At the r²SCAN+rVV10 level, cubic Zr3Cd (Pm-3m, No. 221) (non-spin-polarized) shows a cell volume per atom of 21.8 A^3/atom. According to r²SCAN+rVV10, orthorhombic Cs2Pd3S4 (Fmmm, No. 69) has a cell volume per atom of 25.9 A^3/atom. Experiment gives Cs2Pd3S4 (C2/m) a volume of 25.94 Å³/atom (diffraction). According to r2SCAN, hexagonal SrRh6Si3As (P-6m2, No. 187) has a cell volume per atom of 15.0 A^3/atom. According to r2SCAN, Li2NiO3 (C2/m) has a cell volume per atom of 7.9 A^3/atom.